Calculated properties

Cr$_{3}$O$_{8}$ (P2$_{1}$/c) by r²SCAN+U => volume 14 Å³/atom
NaSm(CO$_{3}$)$_{2}$ (Pmc2$_{1}$) by PBE0 => volume 11 Å³/atom
Cs$_{2}$NaLaBr$_{6}$ (cesium sodium lanthanum bromide) (I4/m) by HSEsol => volume 38 Å³/atom
LaCo$_{2}$GeC (Cmcm) by r2SCAN => volume 15 Å³/atom
LiYZrO$_{4}$ (Pbcm) by r2SCAN => volume 13 Å³/atom
Pt$_{6}$Si$_{2}$B (P$\bar{6}$2m) by r2SCAN => volume 14 Å³/atom
barium monoferrite (BaFe$_{2}$S$_{4}$) (I4/m) by PBE => volume 22 Å³/atom
Zn$_{2}$Hf$_{3}$Ta$_{2}$O$_{13}$ (P1) by HSE06 => volume 11 Å³/atom
VFeP (Pnma), spin-paired calculation by r2SCAN => volume 11 Å³/atom
Cs2VO3 (Cmcm) by r²SCAN+U+rVV10 => volume 19 Å³/atom
Rb$_{2}$SiSeS$_{2}$ (C2/m) by r²SCAN+rVV10 => volume 30 Å³/atom
CsKS$_{3}$ (Cmc2$_{1}$) by r²SCAN+rVV10 => volume 31 Å³/atom
Zr$_{6}$Co$_{16}$Si$_{7}$ G phase by r2SCAN => volume 13 Å³/atom
CsLaO2 (P63/mmc) by PBE => volume 22 Å³/atom
B$_{2}$S$_{2}$O$_{9}$ (C2) by PBE => volume 12 Å³/atom
Al3O4Cl (R-3) by r²SCAN+rVV10 => volume 17 Å³/atom
B$_{5}$CN (C2) by r2SCAN => volume 7 Å³/atom
Cs$_{2}$TlAsCl$_{6}$ (Fm$\bar{3}$m) by r²SCAN+rVV10 => volume 32 Å³/atom
CsNaCdTe$_{2}$ (I$\bar{4}$m2) by r2SCAN => volume 37 Å³/atom
KFeO$_{2}$ (potassium ferrite) (I$\bar{4}$2d) by r2SCAN => volume 16 Å³/atom; vs measured: KFeO2 (Pbca): volume = 15.55 Å³/atom (diffraction)
K$_{2}$NbH$_{6}$ (P$\bar{6}$2m) by r2SCAN => volume 12 Å³/atom
LiHS (lithium hydrosulfide) (C2) by r2SCAN => volume 16 Å³/atom; vs measured: LiHS (Ama2): volume = 15.90 Å³/atom (diffraction)
BaCdPb (P-6m2) by r2SCAN => volume 36 Å³/atom
Na$_{2}$CuCoF$_{6}$ (P1) by r2SCAN => volume 12 Å³/atom